9R-BaRuO3 (R-3m) was studied in vdW-DF-cx, where its computed band-gap energy equals 0.0 eV.

In the lab, CuFeS2 (I-42d) shows a band gap of 0.53 eV (chalcopyrite, 298 K). chalcopyrite copper iron sulfide was studied in HSE06+D3 (remark: D3 may have made this false), where its computed band-gap energy equals 1.6 eV.

Experimentally, Gd (P63/mmc) has a bulk modulus of 38.3 GPa (298 K, isothermal). hcp gadolinium was studied in r²SCAN+D4, where its bulk modulus equals 38 GPa.

In experiments on HfB2O5 (P21/c), the bulk modulus is 223 GPa (single crystal, synchrotron single-crystal X-ray diffraction in a diamond anvil cell). Within revPBE, β-HfB₂O₅ is found to have a bulk modulus of 208 GPa.